rSCAN predicts that rock-salt WN (remark: doubtful: it includes the strain energy of another functional's geometry) has a ΔH_f of 0.26 eV per atom. Measurements on WN (phase not stated) find a formation enthalpy of -24 kJ/mol. PBEsol gives LiNbO3 in P21/c (+3% uniaxial strain along [010]) a first-shell Li bond distance (max.) of 2.232 angstrom and an average Poisson strain of -1.201 %. PBEsol gives WP in P-6m2 a lattice constant a of 3.214 angstrom, a cell length c of 3.192 angstrom, a ρ of 12.49 g/cm3 and a ⟨d_NN⟩ of 2.448 angstrom. As measured, WP (MnP type, Pnma) has a density of 12.06 g/cm³ (direct density measurement). PBEsol predicts that hexagonal CoMnP (cobalt manganese phosphide) in P-62m, no. 189 has a magnetization M of 0.97 μB/atom. As measured, CoMnP (Pnma) has a saturation moment per atom of 1 μB (approximate). LDA predicts that a two-dimensional crystal of ordered ZrSe1.5S1.5 (both in-plane lattice constants changed by -1%) has an E(ε) − E(0) of 1.956 meV/atom and an avg. in-plane σ_2D (tension > 0) of -1.262 N/m. Stillinger-Weber (force field) gives tetragonal Zn3S2Te in I-4m2, no. 119 a lowest zone-center optical phonon frequency (negative if imaginary) of 90.06 cm^-1. MACE-MPA-0 (machine-learned potential) gives orthorhombic GaVO4 (gallium vanadium oxide) in Pmc21, no. 26 a volume of 11.4 A^3/atom. PBE predicts that trigonal Co3MnFeSi3 (cobalt manganese iron silicide) in P-31m, no. 162 has a lattice constant a of 6.735 angstrom and a cell length c of 4.789 angstrom. MACE-MPA-0 (machine-learned potential) predicts that cubic LaAlO3 in Pm-3m, no. 221 ((111)-plane biaxial strain: -2.4%) has an E(ε) − E(0) of 18.55 meV/atom and a mean in-plane stress σ_∥ (positive = tensile) of -11.59 GPa. PBE predicts that Al3PAsSb in P3m1 (at 4 GPa) has a relative volume change of -5.457 %. GLLB-SC gives tetragonal PbSnO3 (lead tin oxide) in I4/m, no. 87 ((001)-plane biaxial strain: -3%) a calculated direct band gap of 3.149 eV. Measurements on unstrained PbSnO3 (Fd-3m) find a band gap of 2.8 eV (powder, UV-vis diffuse reflectance). EAM (force field) predicts that TiZr2Al in R-3m (-1.6% uniaxial strain along [11-20]) has an E(ε) − E(0) of 0.661 meV/atom and a σ_uniaxial (tensile > 0) of -0.565 GPa.